chalcopyrite AgGaS2 in I-42d by r2SCAN -> electronic contribution to the dielectric constant 6.27 [experiment: electronic permittivity 5.7 (optical reflectivity)]
rhombohedral CrAgS₂ in #160 by r2SCAN+rVV10 -> effective hole mass mh* along the direction of largest mass 2.54 mₑ, vertical energy spacing from the valence band edge to the next band below 0.00 eV, smallest splitting between the lowest and next conduction bands near the conduction band minimum 0.41 eV, closest approach in energy of the top valence band to the next lower band around the VBM 0.00 eV
trigonal Ag₃KS₂ in #164 by HSE06 -> calculated energy band gap 2.44 eV
dyscrasite (Ag₃Sb) in #25 by r2SCAN -> V/N 19.7 Å³/atom [experiment: volume 18.69 Å³/atom (diffraction)]
CsMgH3 in Pm-3m by a learned potential, harmonic, on a structure that the potential relaxed and DFT didn't -> lowest zone-center optical phonon frequency (MLIP, imaginary shown as negative) 173 1/cm, maximum phonon frequency at Γ from a machine-learned interatomic potential (no NAC) 950 1/cm, minimum phonon frequency over cell-doubling q-points with a machine-learned interatomic potential (negative values denote imaginary frequencies) 77 1/cm, largest imaginary phonon frequency from a machine-learning potential (given as negative, 0 if none) 0 1/cm, upper limit of the phonon spectrum predicted by an ML potential 1178 1/cm, first moment of the normalised phonon DOS from a machine-learned potential 546 1/cm
tetragonal Rh₂Ru₂NdB₄ in #81 by PBEsol -> calculated density 8.91 g/cm³, density of states at the Fermi level 0.56 per eV per atom
monoclinic Nb₂O₅ in #5 by PBEsol -> calculated density 4.62 g/cm³ [experiment: Nb2O5 (phase not stated): density 4.55 g/cm³]
ScB2C2 in Pbam by PBEsol, at 300 K with vibrations -> mean atomic volume at room temperature from the PBEsol functional with lattice vibrations 9.13 Å³/atom
BaPtAs in P-6m2 by isotropic Eliashberg theory in r2SCAN -> isotropic Eliashberg Tc (r2SCAN) 4.4 K
Hg2TiTe4 in I-4 by r2SCAN+rVV10 (remark: without LO-TO splitting) -> top zone-centre optical mode 283 1/cm
orthorhombic NiHf₂Si in #38 by r2SCAN -> V/N 16.8 Å³/atom
Tl2ZnI4 in P21 by r2SCAN+rVV10 -> pressure coefficient of the mean refractive index 87.18 10⁻³ per GPa, maximum acousto-optic figure of merit M2 for longitudinal waves 328.8 10⁻¹⁵ s³/kg, max. Brillouin FOM (n⁷p²/ρv) 2577.3 10⁻⁹ m² s/kg
tetragonal CuZr₂ by r2SCAN -> calculated density 7.05 g/cm³, ΔE vs. competing phases -25 meV atom⁻¹, atomization energy per atom 5.22 eV per atom, density of states at the Fermi level 0.53 per eV per atom
hexagonal Ti₃C₂O in #194 by r2SCAN -> heat of formation -1.63 eV per atom
orthorhombic TiCd₂O₄ in #55 by HSE06 -> calculated energy band gap 3.10 eV
trigonal Sc₃CS₂ in #164 by r2SCAN -> electrical resistivity due to phonon scattering at room temperature in the direction of highest conductivity, calculated with r²SCAN 21.92 uOhm cm, ρ_max/ρ_min over crystal directions in r2SCAN 1.13, phonon contribution to the resistivity at 77 K (Ziman formula, r2SCAN meta-GGA) 2.08 uOhm cm, temperature coefficient of the phonon-limited resistivity at room temperature in r2SCAN 0.409 % per K, r2SCAN Drude scattering time τ at room temperature 11.9 fs, Drude plasma frequency calculated with r2SCAN 4.24 eV
rhombohedral NbGaSr₂O₆ in #148 by r2SCAN -> V/N 12.3 Å³/atom
orthorhombic AlEr₂Si₂ in #71 by r2SCAN -> V/N 19.6 Å³/atom [experiment: volume 19.56 Å³/atom (diffraction)]
tetragonal Cu₂BaS₂ in #139 by r2SCAN+rVV10 -> electron density-of-states effective mass 0.45 mₑ, smallest principal value of the conduction-band effective mass tensor 0.21 mₑ, effective electron mass mn* in the direction of largest mass 2.59 mₑ, CB to CB+1 separation ΔE at the CBM k-point 1.33 eV, DOS effective mass md* for holes 3.62 mₑ, lowest hole effective mass in any crystal direction 1.08 mₑ
orthorhombic Mg₂LaLi in #63 by r2SCAN -> heat of formation 0.01 eV per atom
tetragonal BiMnNa in #129 by r2SCAN -> CBM effective mass 1.09 mₑ
tetragonal SrS₃ in #113, element: Sr by r2SCAN, harmonic -> frequency of the lowest-lying optic mode at the Brillouin-zone centre calculated with r2SCAN (negative when imaginary) 79 1/cm, highest optical phonon frequency at the Gamma point calculated with r2SCAN without LO/TO splitting 465 1/cm, r2SCAN frequency of the softest cell-doubling mode (imaginary shown as negative) 45 1/cm, most negative vibrational frequency with the r2SCAN meta-GGA (0 if all frequencies are real) 0 1/cm, highest phonon frequency calculated with r2SCAN 471 1/cm, mean vibrational frequency from the r²SCAN functional 196 1/cm
Sn3Sb2Te3 in P4/mmm, wavelength: 633, thickness: 10 by PBE -> plasma energy (minimum over polarisation directions) 1.50 eV, optical reflectance for 633 nm light 77 %, Q_LSP (−ε′/ε″) at 633 nm 0.88, L* 91, color coordinate a* 0.00, b* value -2
hexagonal HgNaBS₃ in #188 by r2SCAN+rVV10 (remark: without LO-TO splitting) -> top zone-centre optical mode 846 1/cm
hexagonal CsV₃O₁₂Se₂ in #173 by r2SCAN, for one domain at 0 K -> absolute c-axis piezoelectric strain coefficient d33 1.7 pC/N
cubic ZrCs₂Cl₆ in #225 by HSE06 -> calculated minimum direct energy gap 5.02 eV [experiment: ZrCs2Cl6 (Fm-3m): optical gap 4.77 eV (nanostructure, UV-visible absorption onset)]
monoclinic ordered Ca₃GeSe₁.₅S₂.₅ in #6 by a calculation of effective masses (r2SCAN on HSE06's structure, without spin-orbit coupling) (remark: or more) -> effective electron mass mn* in the direction of largest mass 50 mₑ, effective hole mass mh* along the direction of largest mass 50 mₑ, largest r²SCAN effective mass of either carrier type along any direction 50 mₑ
tetragonal Co₂YNaO₄ in #123 by r2SCAN -> calculated energy band gap 0.27 eV
monoclinic Na₄H₄O₃ in #8 by r2SCAN -> net spin moment 0.00 μ_B/atom
orthorhombic KGeF₅ in #19 by HSE06 -> calculated minimum direct energy gap 7.92 eV
NaZn4P3 in P4/mmm by rev-vdW-DF2 -> net spin moment 0.00 μ_B/atom
SrZn2O3 in Immm by HSE06 -> calculated minimum direct energy gap 3.65 eV